Calculated properties

HSE06 run on YCuHf₂N₄ in Cmcm, no. 63 (remark: doubtful: it includes the strain energy of another functional's geometry) finished: formation energy = -1.40 eV per atom
rVV10 run on C₁₄H₁₂N₂O₄ in P1̄, no. 2, at 3 GPa finished: lowest q = 0 optical phonon frequency ν_opt (minus sign if imaginary) = 79.15 cm⁻¹
HSE06 run on TaVO₅ in P1̄, no. 2 finished: computed minimum direct band gap = 3.225 eV
PBEsol run on Mg5TeSe4 in Immm finished: hole effective mass mh* harmonically averaged over directions = 0.420 mₑ, Hill shear modulus = 41.09 GPa, modulus of elasticity (Hill average) = 100.8 GPa, ν_VRH = 0.226, isotropic aggregate VP = 5.139 km s⁻¹
r2SCAN+rVV10 run on Na₂AlH₅ in P4/mmm, no. 123, +3.6% biaxial strain in the (110) plane, other dimensions held finished: hole effective mass mh* harmonically averaged over directions = 0.967 mₑ, median energy of optical excitations = 7.380 eV, energy difference ΔE with respect to the unstrained lattice = 7.068 meV per atom, average in-plane stress (tensile positive) = 2.477 GPa
MS2 run on Ni3Si in Pm-3m finished: density of electronic states g(E) within roughly 0.2 eV on either side of the Fermi level = 0.552 states/eV per atom, mean Fermi speed = 1.675 10⁵ m/s
mBJ run on coesite (SiO₂), +1.6% biaxial strain in the (010) plane, other dimensions held finished: computed bandgap = 7.87 eV; vs experiment: unstrained SiO2 (quartz, P3121): band gap 9.0 eV (approximate)
r²SCAN run on FeWO₄ in P1̄, no. 2, on the lattice of CuWO4 finished: largest local magnetic moment (spin contribution) = 3.639 μB; vs experiment: FeWO4 (P2/c): ordered moment 4.75 μB (for Fe, at 30 K, by neutron diffraction, on a powder)
LDA run on Fe₃Pt₄In in Pmmm, no. 47, on the lattice of Fe3Pt4Al finished: magnetic moment per atom = 1.14 μB/atom
HISS+SOC run on La₂Cu₂AlInGa₄ in Pmm2, no. 25, on the lattice of La2Au2AlInGa4 finished: computed bandgap = 0.00 eV
r2SCAN+SOC run on Y₃Ga₂PbGe in Cm, no. 8 finished: formation energy = -0.77 eV per atom
r²SCAN run on fluorite CeO₂ finished: ν_VRH = 0.320, isotropic aggregate VP = 6.451 km s⁻¹, polycrystalline transverse sound velocity = 3.316 km s⁻¹, elastic Debye temperature θD = 465.5 K; vs experiment: Poisson's ratio 0.3 (fluorite, 298 K), longitudinal speed of sound 6.357 km/s (cubic fluorite, ceramic, ultrasonic time of flight in Paris-Edinburgh press), transverse speed of sound 3.39 km/s (cubic fluorite, ceramic, ultrasonic time of flight in Paris-Edinburgh press), Debye temperature 455 K (polycrystal, calorimetric, T^3 term of the heat capacity below 10 K)
PET-OMat-S (machine-learned potential) run on Y₂PdMn₃In₄ in P4̄m2, no. 115 (remark: without LO-TO splitting) finished: ω_max(Γ) = 241 cm⁻¹
DD-PBE0 run on monoclinic AlNbO4 in C2/m, -0.75% uniaxial strain along [010] finished: computed bandgap = 6.08 eV
LDA run on LaMnPdSb2 in P4/nmm finished: magnetic moment per atom = 0.64 μB/atom
r2SCAN+SOC run on V₃Si₅Ge in C2, no. 5 finished: volume = 12.8 Å³ per atom